DFT results

Crystal  Space group  Theory  Remark  Result  lab value
monoclinic Ba2AgGaS4  P2_1/c  HSE06  -  calculated minimum direct energy gap 2.97 eV; calculated electronic band gap E_g with SOC included 2.96 eV  -
rhombohedral Tl3CeBi3S8  R-3m  HSE06  -  calculated minimum direct energy gap 1.13 eV; calculated electronic band gap E_g with SOC included 0.77 eV; calculated min. direct gap (incl. SOC) 0.77 eV  -
hexagonal Nd4FeOS6  P6_3mc  HSE06  4f levels left out  calculated minimum direct energy gap 2.68 eV  -
monoclinic Ag6Se2S  C2/c  HSE06  -  calculated minimum direct energy gap 1.38 eV; calculated electronic band gap E_g with SOC included 1.37 eV  -
orthorhombic RhPO4  Imma  GW (G0W0 from r2SCAN)  -  calculated minimum direct energy gap 3.18 eV; spectral weight of the quasiparticle peak at the VBM 0.72; Z_CBM 0.73; calculated electronic band gap E_g with SOC included 3.14 eV; calculated min. direct gap (incl. SOC) 3.18 eV  -
CeMgPa2O8  I-4m2  HSE06  -  calculated minimum direct energy gap 3.67 eV; calculated electronic band gap E_g with SOC included 3.59 eV; calculated min. direct gap (incl. SOC) 3.59 eV  -
orthorhombic BeSiN2  Pna21  GW (G0W0 from r2SCAN)  -  calculated minimum direct energy gap 7.59 eV; spectral weight of the quasiparticle peak at the VBM 0.82; Z_CBM 0.85  -
trigonal FeAsO4  P3_121  r2SCAN+U  -  calculated minimum direct energy gap 3.26 eV  -
monoclinic SbO(PO4)  C2/c  GW (G0W0 from r2SCAN)  -  calculated minimum direct energy gap 6.05 eV; spectral weight of the quasiparticle peak at the VBM 0.78; Z_CBM 0.84; calculated electronic band gap E_g with SOC included 6.02 eV; calculated min. direct gap (incl. SOC) 6.06 eV  -
monoclinic MgV2Cl6  C2/m  HSE06  -  calculated minimum direct energy gap 4.36 eV  -
rhombohedral HfNCl  R-3m  GW (G0W0 from r2SCAN)  -  calculated minimum direct energy gap 3.86 eV; spectral weight of the quasiparticle peak at the VBM 0.79; Z_CBM 0.82; calculated electronic band gap E_g with SOC included 3.55 eV; calculated min. direct gap (incl. SOC) 3.84 eV  smallest direct gap = 4.0 eV (powder, optical spectroscopy), band gap = 3.5 eV (β, indirect, approximate)
SnGe2As4  P-42m  HSE06  -  calculated minimum direct energy gap 0.49 eV; calculated electronic band gap E_g with SOC included 0.45 eV; calculated min. direct gap (incl. SOC) 0.45 eV  -
SrMoF5  C2/c  HSE06  -  calculated minimum direct energy gap 3.88 eV  -
Cd3ZnBr8  R-3m  HSE06  -  calculated minimum direct energy gap 4.15 eV; calculated electronic band gap E_g with SOC included 3.97 eV; calculated min. direct gap (incl. SOC) 3.99 eV  -
triclinic TlPuO3(SeO3)  P1  r2SCAN+U  -  calculated minimum direct energy gap 1.67 eV; calculated electronic band gap E_g with SOC included 1.27 eV  -
triclinic BaV2O2F8  P-1  HSE06  -  calculated minimum direct energy gap 5.23 eV; calculated electronic band gap E_g with SOC included 5.21 eV  -
C8H4BrN2OTl  P21/c  HSE06  -  calculated minimum direct energy gap 3.12 eV; calculated electronic band gap E_g with SOC included 3.00 eV; calculated min. direct gap (incl. SOC) 3.10 eV  -
rhombohedral Na3InF6  R-3  HSE06  -  calculated minimum direct energy gap 7.64 eV; calculated electronic band gap E_g with SOC included 7.58 eV  -
tetragonal Hf2Pd2InSb  I-42d  HSE06  -  calculated minimum direct energy gap 0.55 eV; calculated electronic band gap E_g with SOC included 0.55 eV; calculated min. direct gap (incl. SOC) 0.55 eV  -
orthorhombic ordered AuBr0.75Cl0.25  Cmm2  HSE06  -  calculated minimum direct energy gap 2.54 eV; calculated electronic band gap E_g with SOC included 2.50 eV; calculated min. direct gap (incl. SOC) 2.50 eV  -
tetragonal AgPuSe2  P-42_1m  HSE06  -  calculated minimum direct energy gap 1.63 eV  -
orthorhombic CuAlSeS  I2_12_12_1  HSE06  -  calculated minimum direct energy gap 2.63 eV; calculated electronic band gap E_g with SOC included 2.62 eV  -
tetragonal K2TlVSe4  I-42m  HSE06  -  calculated minimum direct energy gap 2.15 eV; calculated electronic band gap E_g with SOC included 2.08 eV; calculated min. direct gap (incl. SOC) 2.08 eV  -
rhombohedral Ca2SeI2  R-3m  HSE06  -  calculated minimum direct energy gap 4.56 eV; calculated electronic band gap E_g with SOC included 3.47 eV; calculated min. direct gap (incl. SOC) 4.26 eV  -
trigonal Rb3InV2O8  P-3m1  HSE06  -  calculated minimum direct energy gap 5.08 eV; calculated electronic band gap E_g with SOC included 5.08 eV  -
monoclinic SiTeCl  C2/m  HSE06  -  calculated minimum direct energy gap 2.61 eV; calculated electronic band gap E_g with SOC included 2.13 eV; calculated min. direct gap (incl. SOC) 2.63 eV  -
CsBa2NpO5  Immm  HSE06  -  calculated minimum direct energy gap 3.02 eV  -
monoclinic Ag2CoV2Se6  C2/m  HSE06  -  calculated minimum direct energy gap 1.16 eV  -
hexagonal YF3  P6_3/m  HSE06  -  calculated minimum direct energy gap 10.62 eV; calculated electronic band gap E_g with SOC included 10.43 eV  -
rhombohedral BaMgBe2Cl8  R-3  r²SCAN  -  calculated minimum direct energy gap 5.83 eV  -
NaCaLaF6  P3  HSE06  -  calculated minimum direct energy gap 9.67 eV; calculated electronic band gap E_g with SOC included 9.60 eV  -
monoclinic Sr4AsCl5  C2/m  r2SCAN+rVV10  -  calculated minimum direct energy gap 2.41 eV  -